A sheet of MoW3S2Se6 (+3% biaxial strain in its plane) was studied in PBE, where its avg. NN distance rNN equals 2.501 Å, its distance between the outermost atomic planes equals 3.343 Å, its shortest Se nearest-neighbour distance equals 2.561 Å and its distance from selenium to the furthest atom in its first coordination sphere equals 2.584 Å. ordered Cd₀.₂₅Zn₀.₇₅Te (R3m) was studied in r²SCAN0, where its calculated bandgap equals 2.58 eV. Mg2Cd2SeTe3 (Amm2) (+2% uniaxial strain along [001], other dimensions held) was studied in PBE, where its E_strain equals 1.821 meV/atom and its applied uniaxial stress (σ > 0 for tension) equals 0.915 GPa. InGa5N6 (Cm) was studied in PBEsol, where its average volume per atom equals 12.0 Å^3/atom. Within SevenNet-l3i5 (machine-learned potential), TaW₃Si₈ (Pmmm) (+1% (001) biaxial strain) is found to have an average volume per atom of 14.2 Å^3/atom. Within PBEsol, In4B4As3Bi5 (Pmm2) is found to have a formation enthalpy of 0.46 eV atom⁻¹. TiSi₂O₆ (C222) (external pressure of 3 GPa) was studied in rigid-ion Morse (force field), where its average volume per atom equals 15.1 Å^3/atom. Within SevenNet-l3i5+D3(BJ) (machine-learned potential), YSc₂In₂N₅ (R3m) is found to have a GH of 101.3 GPa, a modulus of elasticity (Hill average) of 257.0 GPa, a C11 of 327.8 GPa, a C12 of 119.1 GPa, a C13 of 112.7 GPa and a C33 of 321.7 GPa. Within r²SCAN, ordered PtGe₀.₅Si₀.₅ (P2₁/c) is found to have an average volume per atom of 15.8 Å^3/atom. Within PBE, tetragonal platinum(II) sulfide (-0.75% (001) biaxial strain) (remark: without LO-TO splitting) is found to have a highest Γ-point phonon frequency of 454 cm⁻¹. Hf₂ZrV (Imm2) (-1% (001) biaxial strain) was studied in PBE, where its total magnetic moment per atom equals 0.38 Bohr magnetons per atom. Within LDA, PtAuIn₂Ge₂ (R3̄m) (uniaxially strained by +1.6% along [112̄0]) is found to have a density of states within about 0.2 eV of the Fermi energy of 0.399 states/eV per atom. Within SevenNet-l3i5 (machine-learned potential), CoIrNi₂Si₄ (Pm) is found to have an average volume per atom of 12.7 Å^3/atom. Within PBEsol, Heusler FeCo2In (Fm-3m) (+2% uniaxial strain along [111]) (remark: doubtful) is found to have a density of states within about 0.2 eV of the Fermi energy of 0.341 states/eV per atom and a spin polarization around the Fermi energy of 23.08 %. ordered Hg₀.₁₂₅Mg₀.₈₇₅Te (Pm) was studied in r²SCAN, where its average Mg-site bond length (4 nearest neighbors) equals 2.797 Å. MgZnF4 (Cmmm) (-2.25% biaxial strain in the (001) plane, other dimensions held) was studied in LDA, where its E_strain equals 10.43 meV/atom. Within r²SCAN, a sheet of BiSbTe3 (remark: doubtful) is found to have a VBM depth below vacuum of 5.36 eV. Measurements on ThMn2Si2 (I4/mmm) find a volume of 16.70 Å³/atom (diffraction). ThMn₂Si₂ (I4/mmm) was studied in PET-OMat-S (machine-learned potential) (remark: not the ground state), where its average volume per atom equals 16.6 Å^3/atom. Within PBEsol, GdCuSn (P6₃mc) is found to have a total magnetic moment per atom of 2.37 Bohr magnetons per atom. Within EAM (force field), Fe₂Pt₃Pd₃ (P4̄m2) is found to have a B0 of 247 GPa. Within rSCAN, In3As2Sb (P3m1) is found to have an average volume per atom of 30.7 Å^3/atom. ordered Ga₀.₂₅Al₀.₇₅S (I4̄2m) (external pressure of 7.5 GPa) was studied in PBEsol, where its calculated bandgap equals 0.00 eV. double perovskite BYNO (+0.5% (111) biaxial strain) was studied in r²SCAN, where its minimum optical phonon frequency ω_min at the Γ point (imaginary modes negative) equals -78.00 cm⁻¹. Within PBEsol, SrPbHf2O6 (Fm-3m) (on the lattice of SrCaHf2O6) is found to have an effective mass of electrons of 0.36 m0.